1. YFe3 [R-3m]: vdW-DF-cx net spin moment 1.26 Bohr magnetons per atom [experimental value: saturation moment per atom = 1.25 μB]
2. monazite-type lanthanum orthovanadate, structure from r2SCAN relaxation: r2SCAN with independent particles and HSE06's gap, where absorption reaches 1 per μm (remark: by direct transitions alone, 0.10 eV above the indirect gap) theoretical optical bandgap 5.25 eV [experimental value: optical gap = 3.4 eV (roughly, from a Tauc plot that assumes an indirect gap, at room temperature, by diffuse reflectance, on a polycrystal)]
3. hauerite (MnS2) [Pa-3]: HSE06+D3 (remark: D3 may have made this false) elastic constant C33 138 GPa, elastic constant C44 37.1 GPa, elastic constant C66 37.1 GPa
4. rock salt argentous fluoride: SCAN lattice parameter a 4.905 Å [experimental value: a = 4.92 Å (rocksalt, 298 K)]